Formula; Space group; Case; expt.; Method; Result
CoNiAl intermetallic; P3m1; -; -; MACE-MPA-0 (machine-learned potential); bulk modulus 157 GPa
fluorite-type PtSn2; Fm-3m; -; -; DFT (PBEsol); D(E) averaged from about 0.4 eV below to about 0.4 eV above EF 0.375 states/eV per atom
GaS; -; In substituting for Ga in a sheet, 1 in 18; -; DFT (PBE); substitutional energy 0.33 eV
hexagonal zinc sulfide; -; -; volume 19.81 Å³/atom (diffraction); SevenNet-0 (machine-learned potential); V/N 20.3 A^3/atom